[MS2] vanadium titanium tantalum carbide VTiTaC3 (Imm2): density of states within about 0.2 eV of the Fermi energy = 0.372 states/eV per atom
[HSE06 hybrid DFT] In2Sb4O8BrCl (I4/mmm) (remark: doubtful: it includes the strain energy of another functional's geometry): ΔH_f = -1.3 eV/atom
[HSE06+D3] GeF4 (I-43m) (remark: doubtful: two programs disagree under rev-vdW-DF2): unit-cell parameter a = 5.473 Å, average nearest-neighbor distance ⟨d_NN⟩ = 1.690 Å [experimental value: a = 5.485 Å (diffraction)]
[OFR2] Cr3Te2Se2 (C2/m), antiferromagnetic order between adjacent (010) planes (remark: doubtful: it includes the strain energy of another functional's geometry): total energy with respect to the ferromagnetically initialized calculation = 39.49 meV per Cr atom
[PET-MAD-S 1.6+D3(BJ) (machine-learned potential)] indium gallium aluminum arsenide In4GaAlAs6 (Cm), biaxially strained by -1.6% in the (001) plane: E_strain = 5.061 meV per atom, average in-plane stress (tensile positive) = -1.992 GPa
[HSE06+D3(BJ)] C3H3N7O3 (P-1): theoretical energy gap = 4.3 eV
[DFT (PBEsol)] Zr5Se3S (Cm): volume = 21 Å3/atom
[TPSS] ordered InAs0.5Sb0.5 (P4/nmm), geometry optimized from Pmmn (remark: doubtful): density of states within about 0.2 eV of the Fermi energy = 0.342 states/eV per atom
[HSE06 hybrid DFT] Zr4IrRh3As4 (P-43m): electron effective mass = 0.94 m₀
[PET-OMat-S (machine-learned potential)] ordered SrMg0.25Zn0.75Ge (Pmm2): volume = 26 Å3/atom
[DFT (PBEsol)] mercury strontium arsenide Hg4SrAs2 (R-3m), [11-20] axis strained uniaxially by -2.4%: density of states within about 0.2 eV of the Fermi energy = 0.310 states/eV per atom, uniaxial stress (+ tensile, − compressive) = -0.548 GPa
[HSE06 hybrid DFT] SrPd2SnP (I4mm): density of states within about 0.2 eV of the Fermi energy = 0.305 states/eV per atom